Computed values

| formula | space group | system | functional | remark | result | measured |
|---|---|---|---|---|---|---|
| PbLi₃ | Fm3̄m | silver at the lead position, 1 in 8 | GGA-PBEsol | doubtful | substitution energy 0.71 eV | - |
| LaOBiS2 | - | sheet | MACE-MPA-0 (machine-learned potential) | - | formation energy -1.80 eV per atom | - |
| Ni₂PdPtSi₂Ge₂ | Pm | - | BLYP | - | volume 15.7 Å³ per atom | - |
| ordered HgS₀.₂Te₀.₈ | Imm2 | (100) facet, 4.5 Å film | PBE+D3 | - | ionization energy 5.15 eV | - |
| TaAsP | C2/m | neutral tantalum-site vacancy, 36-atom cell | GGA-PBEsol | - | density of states within about 0.4 eV of the Fermi level 0.262 states/eV per atom | - |
| NiPd₂IrGe₂ | P2₁/m | neutral nickel-on-germanium antisite (next to 3 Ir, 1 Ni and 5 Pd), 24-atom cell | r²SCAN | - | density of states within about 0.4 eV of the Fermi level 0.497 states/eV per atom; spin polarisation near the Fermi level -0.30 %; net spin moment of the cell 1.738 μB; largest spin moment on one atom 0.986 μB | - |
| ordered ZnSe₀.₂₅Te₀.₇₅ | P4̄m2 | - | GGA-PBEsol | - | lattice constant a 4.226 Å; lattice constant c 11.87 Å | - |
| AlGa3N4 | Cm | - | SevenNet-0 (machine-learned potential) | - | volume 11.4 Å³ per atom | - |
| Bi3SbTe6 | Pm | sheet, 2 layers | PBE+D3(BJ) | doubtful | ionization energy 4.93 eV | - |
| GaIn₂AsSb₂ | Imm2 | - | r²SCAN | - | lattice constant a 4.008 Å; lattice constant b 5.828 Å; lattice constant c 12.83 Å; density 6.848 g/cm³; mean distance to the nearest neighbour 2.828 Å; shortest distance between two atoms 2.668 Å | - |
| Si₂CN₄ | Aea2 | (100) facet, 8.3 Å film | PET-OMAD-S (machine-learned potential) | - | surface energy 1.27 J/m² | - |
| Na3ScCl6 | P21/c | (010) surface, 14.4 Å film | r²SCAN | doubtful: it includes the strain energy of another functional's geometry | surface energy 0.33 J/m² | - |
| NbW | Pm-3m | - | r²SCAN | - | theoretical band gap 0.00 eV | - |
| CoFeP | P6̄2m | - | PET-OMat-S (machine-learned potential) | - | elastic constant C44 107.0 GPa; highest zone-centre vibration of the computed cell 433.5 cm⁻¹; Poisson's ratio (Hill average) 0.291; longitudinal speed of sound in a polycrystal 6.910 km/s; transverse speed of sound in a polycrystal 3.752 km/s; elastic Debye temperature 561.6 K | - |
| Ga₂Zn₂Na | I4/mmm | - | LDA | - | formation energy -0.05 eV per atom | - |
| Pb₃EuTe₄ | Pm3̄m | - | r²SCAN | - | formation energy -0.87 eV per atom | - |
| Ni3AgAl4 | Cmmm | - | LDA | - | volume 12.3 Å³ per atom | - |
| Zn₂CdMgO₄ | Amm2 | - | HSE06@PBE | - | theoretical band gap 2.23 eV | - |
| ordered W₀.₅Mo₀.₅S₂ | Pm | two-dimensional crystal, 1 layer | PBE+D3(BJ) | - | ionization energy 5.78 eV | - |
| ordered W₀.₅Mo₀.₅N | P3̄m1 | niobium at the tungsten position, 1 in 9 | r²SCAN | - | substitution energy -1.81 eV | - |
| Bi₂Sb₂SeTe₅ | - | two-dimensional crystal | GGA-PBEsol | - | ionization energy 5.16 eV | - |
| WSrBa₂O₆ | R3̄ | neutral tungsten-on-barium antisite, 30-atom cell | LDA | - | theoretical widest gap near the Fermi level 1.338 eV; theoretical gap between filled and empty levels 0.126 eV | - |
| ZrMoN2 | P-6m2 | - | GGA-PBEsol | - | volume 10.9 Å³ per atom | - |
| CsI3 | Pnma | (001) surface, 15.7 Å film | SCAN | doubtful: it includes the strain energy of another functional's geometry | surface energy 0.09 J/m² | - |
| Al₅InN₆ | Cm | gallium at the aluminum position (site 4 of 5), 1 in 10 | r²SCAN | doubtful: it includes the strain energy of another functional's geometry | substitution energy 1.91 eV | - |
| wurtzite CuI | P6₃mc | - | PET-MAD-S 1.6+D3(BJ) (machine-learned potential) | - | volume 26.6 Å³ per atom | volume 28.51 Å³/atom (diffraction) |
| rutile TiO2 | P42/mnm | (100) surface, 9.3 Å film | GGA-PBE | - | mean distance to the nearest neighbour 1.856 Å; distance between the film's outermost nuclei 8.916 Å; shortest distance between two atoms 1.837 Å | - |
| MoZrSe₂Te₂ | Pm | neutral selenium-site vacancy (site 2 of 2), 24-atom cell, from the pure elements | rev-vdW-DF2 | - | formation energy 2.69 eV | - |
| epsilon-FeSi | P213 | (001) surface, 11.1 Å film | GGA-PBEsol | - | magnetic moment 0.20 μB per atom | - |
| B₄N₃P | R3̄m | two-dimensional crystal, 2 layers | HSE06@PBE | - | electron affinity 2.70 eV | - |
| CdMg₃H₅F₃ | Amm2 | - | GGA-PBEsol | - | volume 10.9 Å³ per atom | - |
| hcp Co | P6₃/mmc | substitutional silver atom, under -1.2% of biaxial strain in the (0001) plane, 4.17% Ag | GGA-PBEsol | - | lattice constant a 2.425 Å; lattice constant c 4.046 Å; mean distance from the doped site to its 12 nearest neighbours 2.505 Å; change in volume per atom 1.475 % | - |